Benchmark for TmIr (Pm-3m)

Volume. Calculations give 18.9 Å³/atom with r2SCAN. Measurements give 18.85 Å³/atom (diffraction).